Simulation summary

[optB88-vdW] Co2HfSi2 [I4/mmm], +0.75% biaxial strain in the (100) plane: volume = 13.5 Å³/atom
[DFT (PBEsol)] FeSi-type ReSi: volume = 13.5 Å³/atom; vs expt.: volume = 13.61 Å³/atom (diffraction)